compound; space group; case; theory; result; observed
orthorhombic Ag2HgGeSe4; Pmn2_1, no. 31; under biaxial strain of +1% in the (001) plane; r²SCAN; "lattice parameter along the a axis 8.325 Å; b 7.446 Å; length of lattice vector c 6.934 Å; density ρ 6.218 g/cm3; average distance from each atom to its closest neighbor 2.481 Å; smallest first-neighbour distance of mercury 2.658 Å"; -
hexagonal SnSSe; P6_3mc, no. 186; under biaxial strain of +3% in the (0001) plane; r2SCAN+D3(BJ); "lattice parameter along the a axis 3.854 Å; length of lattice vector c 11.94 Å; density ρ 4.968 g/cm3; average distance from each atom to its closest neighbor 2.660 Å; smallest first-neighbour distance of sulfur 2.634 Å; maximum first-shell bond length around sulfur 2.634 Å"; -
monoclinic tantalum niobium oxide TaNbO5; Pm, no. 6; -; r²SCAN; "lattice parameter along the a axis 3.842 Å; b 3.858 Å; length of lattice vector c 6.797 Å; density ρ 6.067 g/cm3; average distance from each atom to its closest neighbor 1.924 Å; conventional unit cell angle β 106.0 degrees"; -
orthorhombic intermetallic FeCo3; Pmmn, no. 59; at 5 GPa; GGA-PBEsol; "lattice parameter along the a axis 3.918 Å; b 4.848 Å; length of lattice vector c 8.448 Å; density ρ 9.631 g/cm3; average distance from each atom to its closest neighbor 2.404 Å; smallest first-neighbour distance of cobalt 2.403 Å"; -
tetragonal PICl6; P-42_1m, no. 113; at 4 GPa; HSE06+D3; "lattice parameter along the a axis 8.708 Å; length of lattice vector c 5.366 Å; density ρ 3.025 g/cm3; average distance from each atom to its closest neighbor 2.146 Å; smallest first-neighbour distance of iodine 2.505 Å; maximum first-shell bond length around iodine 2.505 Å"; "PICl6 (tetragonal, P-421m) at ambient pressure: density = 2.53 g/cm³ (single crystal, X-ray density from lattice constants, X-ray diffraction); PICl6 (P-421m) at ambient pressure: a = 9.26, c = 5.68 Å (crystal structure determination)"
orthorhombic intermetallic Y2Pt; Pnma, no. 62; under biaxial strain of +2% in the (100) plane; r²SCAN; "lattice parameter along the a axis 7.013 Å; b 4.886 Å; length of lattice vector c 8.997 Å; density ρ 8.034 g/cm3; average distance from each atom to its closest neighbor 2.824 Å; smallest first-neighbour distance of yttrium 2.818 Å"; -
monoclinic Rb2InGaAs2O; Cm, no. 8; -; HSE06; "lattice parameter along the a axis 12.64 Å; b 4.177 Å; length of lattice vector c 8.149 Å; density ρ 4.678 g/cm3; average distance from each atom to its closest neighbor 2.459 Å; conventional unit cell angle β 120.7 degrees"; -
tetragonal scandium chromium iron carbide ScCrFe2C; P4/mmm, no. 123; -; GGA-PBEsol; "lattice parameter along the a axis 3.805 Å; length of lattice vector c 3.885 Å; average distance from the Cr site to its 2 nearest neighbors 1.943 Å"; -